DFT-LDA predicts that monoclinic hafnium tetrachloride (P2/c, No. 13) has a computed minimum direct band gap of 3.801 eV. DFT (PBE) predicts that hexagonal cadmium selenide (remark: without LO-TO splitting) has a highest-frequency Γ mode without LO–TO splitting of 175 cm-1. rev-vdW-DF2 gives TaW2ReS8 (Pmm2) (remark: doubtful: it includes the strain energy of another functional's geometry) a formation energy per atom of -0.9 eV atom⁻¹. RPBE predicts that B2 MnZn (Pm-3m) (+0.8% biaxial strain in the (001) plane) has a computed VBM–CBM gap of 0.0 eV. Tersoff (force field) predicts that lonsdaleite germanium (uniaxially strained by +0.5% along [11-20]) (remark: without LO-TO splitting) has a highest-frequency Γ mode without LO–TO splitting of 330 cm-1. When unstrained Ge (4-layer polytype, P63/mmc) is measured, the highest zone-centre phonon is 299 cm⁻¹ (powder, Raman). DFT (PBEsol) predicts that a two-dimensional structure of PbBi2Te4 has an electron affinity (EA) of 4.4 eV. GW (G0W0 from PBE) gives hexagonal barium sulfide (P63/mmc, No. 194) (starting model isostructural with NiAs) a computed minimum direct band gap of 3.718 eV. In experiments on BaS (NaCl structure, Fm-3m), the smallest direct gap is 3.94 eV (2 K, at X). GFN1-xTB (tight binding) predicts that trigonal ordered MoS1.5Se0.5 (P-3m1, No. 164) (remark: doubtful: it relaxed to a cell whose proportions differ from the given one's by over 8%) has an average electron effective mass of 0.89 m0. DFT-LDA predicts that monoclinic ordered Cd0.75Zn0.25Se (Pm, No. 6) (remark: without LO-TO splitting) has a highest-frequency Γ mode without LO–TO splitting of 218 cm-1. DFT (PBEsol) predicts that rhombohedral ordered In0.5Ga0.5P0.5Sb0.5 (R3m, No. 160) has a formation energy per atom of -0.2 eV atom⁻¹. r2SCAN meta-GGA gives orthorhombic ordered Sc0.625In0.375N (Pmm2, No. 25) (uniaxially strained by +2.4% along [010]) (remark: doubtful) an orientationally averaged effective hole mass (harmonic average) of 0.604 m0. MACE-MPA-0 (machine-learned potential) gives orthorhombic RuNiSi2 (Pmn21, No. 31) a lowest zone-center optical phonon frequency (negative if imaginary) of 126.9 cm-1. DFT (PBEsol) gives In3AlN4 (Pc) an average electron effective mass of 0.07 m0. DFT-LDA gives monoclinic CoNi3Si4 (Pm, No. 6) a density of states within about 0.2 eV of the Fermi energy of 0.293 states/eV per atom. DFT (PBEsol) gives rhombohedral ordered Mg0.25Zn0.75O (R3m, No. 160) (uniaxially strained by -2% along [1-100]) an E_strained − E_unstrained of 1.732 meV per atom and a uniaxial tensile stress (negative in compression) of -2.145 GPa. DFT (PBEsol) predicts that tetragonal ordered Ba0.5Sr0.5RuO3 (P4/mmm, No. 123) has a net magnetic moment μ of 0.0 μB per atom. PET-OMAD-S (machine-learned potential) predicts that monoclinic Tl2Al5 (C2/m, No. 12) has a G_Hill of 12.65 GPa and a VRH Young's modulus of 34.82 GPa. TPSS predicts that trigonal MgAl2CGe (P3m1, No. 156) (3 GPa) has a density of states within about 0.2 eV of the Fermi energy of 0.190 states/eV per atom. DFT (PBEsol) gives hexagonal ordered ZnS0.5Se0.5 (P63mc, No. 186) (remark: without LO-TO splitting) a highest-frequency Γ mode without LO–TO splitting of 329 cm-1. MACE-MPA-0 (machine-learned potential) predicts that Sr2RuSnO6 (P4/mmm) (remark: not the ground state) has a formation energy per atom of -2.1 eV atom⁻¹. PBE+U predicts that monoclinic Ca2MnB2O6 (P21/c, No. 14) has a net magnetic moment μ of 0.0 μB per atom. PET-OMat-S (machine-learned potential) predicts that orthorhombic Lu2RhCoC2 (Pmmm, No. 47) (under biaxial strain of +1.5% in the (100) plane) has an E_strained − E_unstrained of 7.441 meV per atom and an average in-plane stress (tensile positive) of 5.131 GPa. DFT (PBE) predicts that tetragonal RhCuAl4 (P4/mmm, No. 123) has a density of states within about 0.2 eV of the Fermi energy of 0.466 states/eV per atom. DFT (PBE) predicts that hcp Ni (P63/mmc) has a ρ of 8.923 g/cm3, an average nearest-neighbor distance of 2.485 Å, an a of 2.485 Å, a cell parameter along the c axis of 4.085 Å and a mean bond length between the Ni site and its 12 nearest neighbours of 2.490 Å. When Ni (P63/mmc) is measured, a = 2.495, c = 4.048 Å (hcp, 298 K). When Ni (fcc, Fm-3m) is measured, the density is 8.9 g/cm³ (298 K).